DFT results

Formula & Symmetry & System & Method & Remark & Result & measured \\
\hline
monoclinic Au4Ag(110) slab & No. 12 & 10.3 Å thick film & GGA-PBEsol & - & surface energy σ 1.3 J/m2 & - \\
monoclinic LaSbO4(001) slab & No. 15 & 8.2 Å thick film & r²SCAN+D4 & - & E_vac − E_VBM 5.9 eV & - \\
trigonal HfMoN & No. 156 & neutral nitrogen vacancy (VN), supercell size: 27 atoms, reference: pure elements & r²SCAN & doubtful & defect formation enthalpy ΔHf 2.8 eV & - \\
tetragonal Ta4Ru2NiPdSn4 & No. 82 & - & HSE & - & Debye temperature ΘD from the average sound velocity 329.6 K & - \\
GeSb2Te4 & R-3m & (10-11) surface, 11.0 Å film & r²SCAN & - & density of states within about 0.2 eV of the Fermi energy 0.231 states/eV per atom & - \\
orthorhombic NiPtAl2O8 & No. 47 & - & TPSS & - & E_form -1.4 eV atom⁻¹ & - \\
tetragonal YAgTe2 & No. 113 & - & r²SCAN & - & D_calc 6.269 g cm⁻³; mean NN distance 2.930 Å; cell parameter a 7.160 Å; c-axis length 4.671 Å; mean separation ⟨d⟩ between tellurium and its 5 closest neighbors 3.006 Å & density 6.45 g/cm³ (tetragonal, AgGdTe2 type, X-ray), a = 7.149, c = 4.593 Å (low-temperature tetragonal, powder XRD) \\
monoclinic BaPdIn(001) slab & No. 12 & 11.4 Å thick film & r²SCAN+rVV10 & - & surface energy σ 0.6 J/m2 & - \\
orthorhombic Ti2Al(100) slab & No. 62 & 10.2 Å thick film & HSE & - & workfunction 3.8 eV & - \\
Y5Ir2O12 & C2/m & - & optPBE-vdW & - & density of states within about 0.4 eV of the Fermi energy 0.400 states/eV per atom; spin polarisation of the electronic states near the Fermi level -4.02 %; largest single-site spin moment (m_max) 0.181 μB & - \\
monoclinic MgZn3S2Te2 & No. 6 & - & GGA-PBEsol & doubtful & ⟨ε∞⟩ 7.215; long-wavelength index of refraction (isotropic average) 2.686 & - \\
monoclinic LiMnF4(110) slab & No. 14 & 8.5 Å thick film & LDA+U & - & total magnetic moment per atom 0.7 μ_B/atom & - \\
hexagonal La6IrSn2(10-10) slab & No. 189 & 22.0 Å thick film & GGA-PBEsol & - & workfunction 2.7 eV & - \\
hexagonal Ti2NSb(10-10) slab & No. 194 & 13.9 Å thick film & GGA-PBEsol & - & workfunction 3.6 eV & - \\
orthorhombic Ba3Pb5(100) slab & No. 63 & 11.1 Å thick film & r²SCAN & - & mean NN distance 3.309 Å; z_max − z_min of the slab's atomic positions 10.05 Å; closest atom–atom distance 3.136 Å & - \\
rhombohedral MgBe2Zn2S5 & No. 160 & aluminum incorporated on the zinc sublattice (AlZn) (site 2 of 2), substituted fraction x = 1/6 & DD-r²SCANH & doubtful & net μ_spin per cell 0.000 μB; largest single-site spin moment (m_max) 0.000 μB & - \\